Simulation summary

[LDA] CoAgSi₂ (Pmn2₁), P = 6 GPa: density of states within about 0.2 eV of the Fermi level = 0.383 states/eV per atom
[r²SCAN] hexagonal WC (P-6m2): resistivity times mean free path, ρλ (along c) = 32.18 10⁻¹⁶ Ω m²
[vdW-DF-cx] rock-salt cobalt(II) oxide (Fm3̄m) (remark: not the ground state): largest spin moment on one atom = 2.287 μB [measured: ordered moment = 3.8 μB (for Co, bulk)]
[PBEsol] W₂MoPd₃Si₃ (I4mm): volume = 14 Å³ per atom
[HSE06] HfSn3Se8 (Cmmm), at 1.5 GPa: calculated band gap = 0.0 eV
[r²SCAN] Sc₃YAlN₅ (R3m): volume = 11 Å³ per atom
[PBEsol] aluminum oxide (R3̄), -3% equibiaxial strain in (0001) (remark: doubtful): hole mass (harmonic mean over directions) = 1.278 m_e
[PBEsol] Ti3GeO8 (P3m1), +1% biaxial strain in the (11-20) plane: calculated band gap = 3.5 eV
[r²SCAN] double perovskite strontium nickel molybdate (I4/m), ε_[100] = +1%, uniaxial (remark: doubtful): hole mass (harmonic mean over directions) = 0.683 m_e
[PBEsol] manganese selenide (P6₃/mmc), P = 8 GPa (remark: not the ground state): lattice constant a = 3.555 Å, density = 7.360 g/cm³, mean distance to the nearest neighbour = 2.473 Å, shortest distance from Se to its first shell of neighbours = 2.473 Å, longest distance from Se to its first shell of neighbours = 2.473 Å, change in volume = -13.95 % [measured: MnSe (Fm-3m) at ambient pressure: density = 5.59 g/cm³; MnSe (NiAs type, P63/mmc) at ambient pressure: a = 3.87, c = 6.3 Å (powder, 4.2 K, neutron diffraction)]
[SevenNet-l3i5+D3(BJ) (machine-learned potential)] In6GaAlN8 (Pm): elastic Debye temperature = 404.4 K
[PET-OMat-S+D3(BJ) (machine-learned potential)] La2TiO5 (Pnma), +2.4% uniaxial strain along [100]: volume = 15 Å³ per atom [measured: unstrained La2TiO5 (Pnma): volume = 15.47 Å³/atom (diffraction)]
[PET-OMat-S (machine-learned potential)] ordered AlP₀.₂₅As₀.₅Sb₀.₂₅ (Amm2): volume = 24 Å³ per atom
[HSE06@PBE] niobium(V) oxide (Cmmm), ε_[100] = +1.6%, uniaxial: calculated band gap = 3.4 eV [measured: unstrained Nb2O5 (phase not stated): band gap = 3.4 eV (approximate)]
[EAM (force field)] PtPdAu₆ (P4/mmm): elastic constant C44 = 47.97 GPa
[RPBE] rubidium cadmium fluoride (Pm3̄m): mean electron mass = 0.45 electron masses
[WC] La2GaYO6 (R-3) (remark: doubtful): mean electron mass = 2.14 electron masses
[B3LYP] indium monosulfide (C2/m): calculated smallest direct gap = 2.466 eV [measured: InS (Pnnm): smallest direct gap = 2.44 eV (single crystal, 300 K, optical measurements)]
[PET-OMat-S (machine-learned potential)] MgIn (P4/mmm), (110) in-plane biaxial strain of +2%, no out-of-plane cell relaxation (remark: doubtful: it relaxed to a cell whose proportions differ from the given one's by over 8%): lowest optical phonon at the zone centre (negative if imaginary) = 121.9 cm⁻¹
[r²SCAN] CrTiCAs (R3m): density of states within about 0.4 eV of the Fermi level = 0.728 states/eV per atom
[MACE-MPA-0 (machine-learned potential)] Al4O5 (Cmcm), at 2.5 GPa: volume = 11 Å³ per atom
[PBEsol] PtSnWSe6 (P3m1), at 0.5 GPa: density of states within about 0.2 eV of the Fermi level = 0.197 states/eV per atom
[rVV10] ordered Sn₀.₈Ge₀.₂Se₂ (P3̄m1): calculated band gap = 0.0 eV
[PBE] hafnia (P4₂/nmc), -2% equibiaxial strain in (110): calculated smallest direct gap = 4.608 eV [measured: unstrained HfO2 (phase not stated): smallest direct gap = 5.9 eV]
[LDA] bcc tungsten: volume = 15 Å³ per atom [measured: volume = 15.85 Å³/atom (298 K, diffraction)]
[LDA] GaAlNP (P3m1): energy of formation = -0.5 eV per atom
[PBE] calcium fluoride (Fm3̄m), (111) in-plane biaxial strain of +1%, no out-of-plane cell relaxation: mean electron mass = 0.56 electron masses
[PBE+D3(BJ)] TaSnSe4 (P-3m1), +3% biaxial strain in the (0001) plane, other dimensions held: density of states within about 0.2 eV of the Fermi level = 0.404 states/eV per atom, energy relative to the unstrained cell = 19.23 meV/atom, mean in-plane stress, positive in tension = 4.108 GPa
[WC] MgZnSe2 (Pmn21): energy of formation = -0.9 eV per atom
[PBE+U] Eu₂Ir₆Rh₆P₇ (P3̄): energy of formation = -0.7 eV per atom
[PBE] W2Ni3Si (P63/mmc): net moment = 0.0 μB per atom
[PBEsol] Li₂AgBi (F4̄3m): volume = 19 Å³ per atom [measured: volume = 19.10 Å³/atom (diffraction)]